Calculated properties

## MAX-phase Mo2GaC
PBEsol+DMFT results
largest screened d-shell local moment in the paramagnetic phase: 0.110 μ_B
largest instantaneous d-electron local moment: 1.748 μ_B
quasiparticle mass enhancement: 1.094

## Y3CoAg2 (P4/mmm)
r2SCAN+rVV10 results
remark: doubtful: it includes the strain energy of another functional's geometry
enthalpy of formation: -0.3 eV/atom

## YCoF6 (R-3), keeping the InCoF6 lattice
rMS-RPBEl results
spin polarisation in the vicinity of the Fermi level: -100 %
largest atomic spin magnetic moment: 3.198 μ_B

## Ta4Mo3 (I4/mmm), uniaxial [100] strain of +1%
revTPSS results
V/N: 17 Å³ per atom

## tellurium(IV) iodide (TeI4) (I41/amd), (001) in-plane biaxial strain of -1.2%
r2SCAN+D3(BJ) results
E_strained − E_unstrained: 0.903 meV atom⁻¹
mean in-plane normal stress in the tension-positive convention: -0.281 GPa

## FeCo4Ga (C2/m)
TM results
computed electronic band gap: 0.0 eV

## lanthanum cobaltate (LaCoO3) (Imma)
r2SCAN-L results
total magnetic moment per atom: 0.0 Bohr magnetons per atom
measured: LaCoO3 (phase not stated): saturation moment per atom = 0.12 μB (10 K, tensile-strained epitaxial film on LSAT(110), magnetization curve)

## InSeBr (P3m1)
r2SCAN+D3(BJ) results
remark: doubtful
hole effective mass (harmonic mean over directions): 0.506 m₀

## GeSi5 (P-3m1), -1% uniaxial strain along [0001]
HSE06@PBE results
computed minimum direct energy gap: 1.695 eV

## carbon dioxide (CO2) (Pbcn), at p = 2 GPa
vdW-DF3-opt2 results
min. optical phonon freq. at Γ (imag. as negative): -32.83 cm⁻¹

## MoReS2Te2 (Imm2), (001) in-plane biaxial strain of -1.6%
SevenNet-0 (machine-learned potential) results
V/N: 23 Å³ per atom

## orthorhombic cadmium metatitanate (Pnma), uniaxial [001] strain of -1.6%
PBEsol results
V/N: 11 Å³ per atom
measured: unstrained CdTiO3 (Pna21): volume = 11.03 Å³/atom (diffraction)

## MgCo2AsP (Cm)
r²SCAN results
computed electronic band gap: 0.0 eV

## SrCa2Cu9 (R-3m), (0001) in-plane biaxial strain of -1%
r²SCAN results
V/N: 16 Å³ per atom

## K4Pb4As2SbP (Cm)
PET-OMat-S (machine-learned potential) results
V/N: 35 Å³ per atom

## Sn4S6SeTe (R3m), shear strain of +5.4% between the [11-20] and [0001] directions
mBJ results
computed minimum direct energy gap: 0.888 eV

## CsCl-type CsBr (Pm-3m)
LDA results
CBM effective mass: 0.39 m₀

## W2Ir3Co3 (P-6m2)
PBEsol results
mean density of states in a window of roughly ±0.2 eV centred on EF: 0.699 states/eV per atom
spin polarisation in the vicinity of the Fermi level: 9.45 %
largest atomic spin magnetic moment: 0.525 μ_B

## Cr3Al4 (I4/mmm), (001) in-plane biaxial strain of -2.4%
SCAN+rVV10 results
total magnetic moment per atom: 0.3 Bohr magnetons per atom

## PbSi7C2 (Cm)
LAK results
remark: doubtful: it includes the strain energy of another functional's geometry
enthalpy of formation: 0.4 eV/atom

## rock-salt mercury monoxide, at p = 12 GPa
PBEsol results
mean density of states in a window of roughly ±0.2 eV centred on EF: 0.359 states/eV per atom
average Fermi velocity: 3.427 10⁵ m/s

## NaBaAgHfS4 (I-4)
PBEsol results
static dielectric constant: 12

## BaMn2Sn2 (I4/mmm)
PBEsol results
mean density of states in a window of roughly ±0.2 eV centred on EF: 0.409 states/eV per atom
largest atomic spin magnetic moment: 3.604 μ_B

## Zr4Se2TeS5 (Cm)
optB88-vdW results
computed minimum direct energy gap: 0.351 eV

## Pd2CuIn (P4/mmm), (110) in-plane biaxial strain of -2%
r²SCAN results
lattice strain perpendicular to the (110) planes: 2.186 %

## MnFeSe2F2 (Pm)
rev-vdW-DF2 results
mean density of states in a window of roughly ±0.2 eV centred on EF: 0.897 states/eV per atom
spin polarisation in the vicinity of the Fermi level: -25.88 %
largest atomic spin magnetic moment: 3.665 μ_B

## In4Ga2P3As3 (P-4m2)
PBEsol results
remark: doubtful: the gap is so narrow that the bands may be inverted
CBM effective mass: 0.02 m₀

## LaNa3Se3 (R-3)
PET-OMAD-S (machine-learned potential) results
Voigt–Reuss–Hill shear modulus: 11.20 GPa
Hill-averaged Young's modulus: 29.83 GPa
second-order elastic constant C11: 48.09 GPa
second-order elastic constant C12: 25.34 GPa
second-order elastic constant C13: 23.46 GPa
second-order elastic constant C33: 32.01 GPa

## Mn4Ru3Al (Immm)
PBEsol results
mean density of states in a window of roughly ±0.2 eV centred on EF: 1.322 states/eV per atom
spin polarisation in the vicinity of the Fermi level: 26.15 %
largest atomic spin magnetic moment: 1.998 μ_B

## MgZn5STe3Se2 (Pm)
HSE06 results
enthalpy of formation: -0.8 eV/atom

## Sr6IrO (P-31m), uniaxial [0001] strain of +1.6%
HISS results
computed electronic band gap: 0.0 eV

## MgNbFeAl (F-43m)
N12 results
CBM effective mass: 0.35 m₀